First-principles data

We ran HSE12s on InAl₃PSb₃ (R3m) and found that its computed band gap is 0.98 eV.
When GaAl₂B₂N₅ (R3m) (biaxial ε∥ = -0.75%, (0001) plane) is calculated with PET-OMat-S (machine-learned potential), the cell volume per atom is 8.9 A^3/atom.
When ZrTiAu (Imma) is calculated with PBEsol, the cell volume per atom is 18.3 A^3/atom.
We ran HSE03 on FeN (I4/mmm) and found that its DOS within ~0.4 eV of EF is 0.264 states/eV per atom, its maximum zone-centre phonon frequency ω_max of the modelled cell is 533.0 cm^-1 and its highest spin magnetic moment among all atomic sites is 3.951 μ_B.
We ran optPBE-vdW on Sc2GaP (Cmcm) (+0.5% biaxial strain in the (001) plane) and found that its DOS within ~0.2 eV of EF is 0.575 states/eV per atom, its E_strain is 0.382 meV atom⁻¹ and its half-trace of the in-plane stress tensor (compression negative) is 0.619 GPa.
When Rb₂NaAgTiSe₄ (C222) (at 4 gigapascals) is calculated with r²SCAN50, the computed minimum direct band gap is 4.612 eV.
We ran r2SCAN on CsGaH₂ (Cmcm) and found that its formation energy is -0.31 eV atom⁻¹.
We ran r²SCAN+rVV10 on coesite (silicon(IV) oxide) (C2/c) and found that its cell volume per atom is 11.3 A^3/atom. In experiments on it, the volume is 11.45 Å³/atom (diffraction).
When IrCu₂Al₃ (P-3m1) is calculated with PET-MAD-S 1.6 (machine-learned potential), the isotropic shear modulus μ (Hill approximation) is 63.67 GPa, the Young's modulus E in the Hill approximation is 166.8 GPa, the C11 is 258.9 GPa, the C12 is 108.1 GPa, the C13 is 68.46 GPa and the C33 is 309.5 GPa.
When HfTa₂CN₂ (Immm) is calculated with PBEsol, the formation energy is -1.19 eV atom⁻¹.
We ran LAK on PdGa₂ (Fm-3m) and found that its DOS within ~0.2 eV of EF is 0.369 states/eV per atom and its mean Fermi velocity ⟨vF⟩ is 11.29 10⁵ m/s.
We ran HSE06+D3 on α-arsenic(III) telluride (biaxial ε∥ = -1%, (001) plane) and found that its min. optical phonon freq. at Γ (imag. as negative) is 37.78 cm^-1.
We ran PBEsol on TiVMoPt (F-43m) and found that its min. optical phonon freq. at Γ (imag. as negative) is 159.3 cm^-1, its total EPC strength λ is 0.561 and its electron mean free path at 300 K is 2.331 nm.
When K₂ZrWO₆ (Fm-3m) is calculated with PBEsol, the bulk modulus B0 is 179 GPa.
When LaAuCuGa (R3m) is calculated with PBEsol, the DOS within ~0.2 eV of EF is 0.677 states/eV per atom, the mean Fermi velocity ⟨vF⟩ is 3.896 10⁵ m/s, the isotropic shear modulus μ (Hill approximation) is 26.63 GPa, the Young's modulus E in the Hill approximation is 72.47 GPa, the C11 is 137.5 GPa and the C12 is 71.47 GPa.
When Li₂GeSe₃ (Imm2) (biaxial ε∥ = +2%, (001) plane) is calculated with rSCAN, the computed band gap is 0.89 eV.
We ran SevenNet-l3i5 (machine-learned potential) on rutile-type ruthenium oxide (+3% biaxial (110) strain at constant perpendicular cell length) and found that its E_strain is 38.10 meV atom⁻¹ and its half-trace of the in-plane stress tensor (compression negative) is 17.67 GPa.
We ran r2SCAN on ZnIn₂GeN₄ (Pm) and found that its computed band gap is 0.16 eV.
When Bi2P2Te4I3Br (Cm) is calculated with HSE06+D3(BJ), the computed band gap is 0.97 eV.
When MnFeTe₂ (P-4m2) is calculated with BEEF-vdW, the cell volume per atom is 23.0 A^3/atom.
When Ta5Pt (C2/m) (+1.5% biaxial strain in the (100) plane, other dimensions held) is calculated with PBEsol, the computed band gap is 0.00 eV.
We ran PBEsol on Al4SnSiS2 (I-4) and found that its hole effective mass (harmonic mean over directions) is 0.368 m_0, its isotropic shear modulus μ (Hill approximation) is 28.68 GPa, its Young's modulus E in the Hill approximation is 74.48 GPa, its C11 is 84.25 GPa and its C12 is 53.07 GPa.
When lithium metahafnate (C2/m) is calculated with G0W0+BSE, the lowest direct exciton binding energy is 0.915 eV, the lowest bright exciton energy is 6.128 eV and the index of refraction n at a wavelength of 589 nm accounting for electron-hole attraction is 1.886.
When Mg2GaSi (Amm2) (-2.25% uniaxial strain along [100]) is calculated with r2SCAN (remark: without LO-TO splitting), the ω_max(Γ) is 349 cm^-1.
When RhAsO4 (Cmmm) (on the lattice of RhSbO4) is calculated with MS-PBEl, the DOS within ~0.2 eV of EF is 0.274 states/eV per atom.
We ran HSE06 on Cu2SnS3 (Imm2) (-1% biaxial strain in the (001) plane) and found that its E_strain is 1.076 meV atom⁻¹ and its half-trace of the in-plane stress tensor (compression negative) is -0.837 GPa.
When CrCoPd₂ (P4/mmm) is calculated with r2SCAN (remark: doubtful), the lattice parameter a is 3.955 Å, the cell parameter along the c axis is 3.593 Å and the mean distance d_avg of the 12 nearest atoms from the Pd site is 2.713 Å.
We ran HSE06+BSE on Mg5ZnO6 (R32) and found that its index of refraction n at a wavelength of 589 nm accounting for electron-hole attraction is 1.839.
We ran r2SCAN on NbTiSb (P4/nmm) and found that its cell volume per atom is 19.0 A^3/atom.
When half-Heusler LaPdBi is calculated with MS-B86bl, the cell volume per atom is 27.3 A^3/atom.
We ran r2SCAN on nickel digermanide (Pnnm) and found that its DOS within ~0.2 eV of EF is 0.349 states/eV per atom, its direction-averaged Drude plasma frequency is 5.545 eV and its direction-averaged ρλ is 12.18 10⁻¹⁶ Ω m².
When ScTiAu2 (Pmma) is calculated with rMS-RPBEl, the net magnetic moment μ is 0.17 μB/atom.